Calculated properties

PW91 predicts that tetragonal SnO2 [P4_2/nmc, No. 137] has a volume of 11.8 Å³ per atom. In experiments on SnO2 (P42/mnm), the volume is 11.91 Å³/atom (diffraction).
DFT-PBEsol gives PbSi5C5Sn [P3m1] a density of 5.242 g/cm³, a mean distance to the nearest neighbour of 1.983 Å, a lattice constant a of 3.165 Å, a lattice constant c of 19.23 Å and a mean distance from the Pb site to its 4 nearest neighbours of 3.072 Å.